Simulation summary

Crystal  Symmetry  System  Theory  Remark  Result  expt.
nickel gallium oxide (Ni2GaO4)  Pmma, orthorhombic  (012) surface  r²SCAN  -  γ_surf 1.46 J/m^2  -
Pb3LaTiNb3O14  P1, triclinic  -  r²SCAN  -  volume per atom 13.9 A^3/atom  -
copper telluride (Cu2Te)  C2/m, monoclinic  -  r²SCAN  -  ΔH_f -0.06 eV atom⁻¹  Cu2Te (hexagonal, P6/mmm): formation enthalpy = -41.8 kJ/mol (298 K)
SbSiTe3  R-3, rhombohedral  -  HSE06  -  ΔH_f -0.15 eV atom⁻¹  -
calcium iron osmium oxide (Ca2FeOsO6)  Cm, monoclinic  -  r2SCAN+U  -  ΔH_f -2.30 eV atom⁻¹  -
Re-Os-Pt compound Re6OsPt  P-6m2, hexagonal  -  HSE06  -  theoretical band gap 0.00 eV  -
magnesium beryllium nitride (MgBe5N4)  R3m, rhombohedral  (01-15) surface  r²SCAN  may be polar  γ_surf 1.40 J/m^2  -
mercury chloride (HgCl2)  Pnnm, orthorhombic  -  HSE06  -  theoretical band gap 3.95 eV  HgCl2 (Pnma): optical gap = 4.45 eV (300 K, optical absorption edge)
Si2CS2  I-4m2  temperature: 300  Boltzmann equation in r2SCAN+rVV10  -  direction-averaged lattice contribution to the thermal conductivity at 300 K from Boltzmann transport theory at the r2SCAN level 96.93 W/mK; lattice thermal conductivity along the least conductive direction at 300 K (dispersion-corrected r2SCAN) 4.01 W/mK; r2SCAN Boltzmann-transport lattice thermal conductivity anisotropy (highest/lowest direction) at 300 K 35.75; mode-averaged phonon linewidth normalized by frequency at 300 K in r2SCAN with van der Waals corrections 0.3 %; coherence fraction κ_C/(κ_P + κ_C) at 300 K from r2SCAN BTE calculations 0.00 %  -
BaSrTiSnO6  F-43m, cubic  (311) surface  r²SCAN  -  γ_surf 1.41 J/m^2  -
magnesium rhenium telluride (Mg2Re2Te5)  R-3, rhombohedral  -  r²SCAN  -  theoretical E_g (direct) 1.02 eV; theoretical band gap in the presence of spin-orbit coupling 0.96 eV  -
zinc aluminum germanide (ZnAl2Ge)  P4/mmm, tetragonal  -  r²SCAN  -  volume per atom 16.3 A^3/atom  -